Task: estimate the LDA result for GaAl₃AsBi₃ in P3m1, No. 156.
Answer: lowest zone-center optical phonon frequency (negative if imaginary) 30.49 cm-1

Q: What does PBEsol give for CuBaF3 in Pm-3m?
A: The bulk elastic modulus is 78 GPa.

Q: What does PBEsol give for BiRuNb in F4̄3m, No. 216?
A: The hole effective mass (harmonic mean over directions) is 0.654 m₀, the G_VRH is 51.18 GPa, the Young's modulus (Voigt–Reuss–Hill average) is 139.3 GPa, the single-crystal elastic constant C11 is 252.8 GPa and the single-crystal elastic constant C12 is 123.7 GPa.

Q: What does LDA give for InNi₂Zn in P6₃/mmc, No. 194 (remark: doubtful: it includes the strain energy of another functional's geometry)?
A: The formation enthalpy is -0.18 eV atom⁻¹.

Task: estimate the PBEsol result for CuZrGe in P6₃/mmc, No. 194 (remark: without LO-TO splitting).
Answer: highest Γ-point phonon frequency 281 cm-1

Task: estimate the PBEsol result for Li2HgCl3I in P1.
Answer: electron effective mass 0.51 m₀

In experiments on Al0.2Ga0.8N (alloy, P63mc), the band gap is 3.81 eV (film, photoluminescence peak).
Q: What does rVV10 give for Ga4AlN5 in Imm2?
A: The calculated energy gap is 2.07 eV.

Task: estimate the MACE-MPA-0 (machine-learned potential) result for CdAg₂GeTe₂Se₂ in C2, No. 5.
Answer: bulk elastic modulus 37 GPa

Q: What does GFN1-xTB (tight binding) give for Pt₈Mo in I4/mmm, No. 139?
A: The G_VRH is 16.20 GPa, the Young's modulus (Voigt–Reuss–Hill average) is 47.11 GPa, the single-crystal elastic constant C11 is 192.2 GPa, the single-crystal elastic constant C12 is 159.6 GPa, the single-crystal elastic constant C13 is 162.1 GPa and the single-crystal elastic constant C33 is 186.2 GPa.

Task: estimate the MACE-MPA-0 (machine-learned potential) result for Al₃Ru₂ in I4/mmm, No. 139.
Answer: volume 13.8 Å^3/atom

Q: What does PET-OMAD-S (machine-learned potential) give for InZnIrBa in R3m, No. 160 (remark: without LO-TO splitting)?
A: The highest Γ-point phonon frequency is 197 cm-1.

Q: What does r2SCAN give for C15 Cr₂Nb in Fd3̄m, No. 227 (ε = +2.4% along [110], all other strain components zero)?
A: The density of electronic states g(E) within roughly 0.2 eV on either side of the Fermi level is 1.003 states/eV per atom, the E(ε) − E(0) is 7.983 meV atom⁻¹ and the uniaxial normal stress (compression negative) is 7.659 GPa.

Task: estimate the r2SCAN result for Al₃Ir₂ in I4/mmm, No. 139.
Answer: volume 13.9 Å^3/atom

Task: estimate the HSE06 result for TlLi₃ in Fm3̄m, No. 225 (+1% biaxial strain in (111), no Poisson relaxation).
Answer: calculated energy gap 0.00 eV

Task: estimate the PBEsol result for Al₃Ga₂P₃Sb₂ in Imm2, No. 44 (remark: doubtful).
Answer: mean electronic dielectric constant ε∞ 11.40, orientation-averaged phonon thermal conductivity at 300 K 19.25 W/m·K, isotropic average of the lattice thermal conductivity tensor at 300 K in the absence of isotopic disorder 19.54 W/m·K and zero-frequency electronic refractive index (directional average) 3.377

Q: What does PBEsol give for chalcopyrite TlAgSe₂ in I4̄2d, No. 122 (-0.75% equibiaxial strain in (100))?
A: The lowest zone-center optical phonon frequency (negative if imaginary) is 25.76 cm-1.